DFT results

Ca₂TiSnO₆ (Fm3̄m, #225); vdW-DF-C09; average volume per atom: 12.4 Å³/atom
PdNiGe₂ (Pmn2₁, #31), +1% uniaxial strain parallel to [001]; r²SCAN; average volume per atom: 14.8 Å³/atom
MnFe₅Se₆ (P3̄m1, #164), (0001)-plane biaxial strain: +2.4%; LDA; average volume per atom: 13.8 Å³/atom
ordered Zr₀.₇₅Hf₀.₂₅O₂ (P4/mmm, #123), 1.5 GPa; PET-OMAD-S+D3(BJ) (machine-learned potential); average volume per atom: 10.5 Å³/atom
SrAl₂Si₂ (P3̄m1, #164); PBE; average volume per atom: 22.8 Å³/atom
Ni₂Ag₃Al₃ (P4mm, #99); MACE-MPA-0 (machine-learned potential); average volume per atom: 15.0 Å³/atom
Cs₂SnBr₆ (Fm3̄m, #225); WC; average volume per atom: 35.3 Å³/atom
rock-salt CsF (Fm-3m), at 1 GPa; PBEsol; average volume per atom: 25.6 Å³/atom; vs measured: CsF (Fm-3m) at ambient pressure: volume = 27.11 Å³/atom (diffraction)
ZnAl₆SiN₈ (Pm, #6), (010)-plane biaxial strain: +1.5%; PBE; average volume per atom: 10.9 Å³/atom
BiSbTe₃ (Cc, #9), 1.5 GPa; SevenNet-0 (machine-learned potential); average volume per atom: 33.2 Å³/atom
GeO (Pnma); optB88-vdW; average volume per atom: 16.8 Å³/atom
Pb2AlVO6 (P4/mmm), at 4 GPa; PET-OMat-S (machine-learned potential); average volume per atom: 11.4 Å³/atom
Ti₂VMn₂Zn₃ (Amm2, #38), (001)-plane biaxial strain: +1%; MACE-MPA-0 (machine-learned potential); average volume per atom: 14.4 Å³/atom
InAlAsBi (Pmm2, #25); PBE; average volume per atom: 31.5 Å³/atom
Ag₂Cu₂Al (R3m, #160), +1.2% uniaxial strain parallel to [0001]; PET-MAD-S 1.6 (machine-learned potential); average volume per atom: 14.8 Å³/atom
InGaAlSb3 (P3m1); PBEsol; average volume per atom: 30.8 Å³/atom